Simulation summary

Crystal, Symmetry, Method, Estimated energy of the first Ce³⁺ 4f–5d absorption band [eV]
monoclinic LiSrGaN2, "C2/m, No. 12", "r2SCAN+U ΔSCF, scaled to measurement", 2.31
tetragonal Cs7Ca2H11, "I4/mmm, No. 139", "r2SCAN+U ΔSCF, scaled to measurement", 2.24
monoclinic NaGdBr4, "P2/c, No. 13", "PBEsol ΔSCF, scaled to measurement", 3.62
tetragonal Sr2AlSi2O6N, "P-42_1m, No. 113", "r2SCAN+U ΔSCF, scaled to measurement", 3.74
monoclinic Li2CaMgAl2N4, "Pc, No. 7", "PBEsol ΔSCF, scaled to measurement", 2.15
cubic Ca3PI3, "I4_132, No. 214", "r2SCAN+U ΔSCF, scaled to measurement", 2.58
tetragonal Sr3AlHO4, "I4/mcm, No. 140", "PBEsol ΔSCF, scaled to measurement", 3.09
triclinic Gd12Al17Si3O45N3, "P1, No. 1", "r2SCAN+U ΔSCF, scaled to measurement", 2.14
orthorhombic CaLuScO4, "Pnma, No. 62", "PBEsol ΔSCF, scaled to measurement", 2.66
trigonal Ba2LuScH2O4, "P3_121, No. 152", "PBEsol ΔSCF, scaled to measurement", 2.04
monoclinic YAl3O6, "C2/c, No. 15", "r2SCAN+U ΔSCF, scaled to measurement", 3.35
La2MgAl2O7, P-421m, "r2SCAN+U ΔSCF, scaled to measurement", 3.43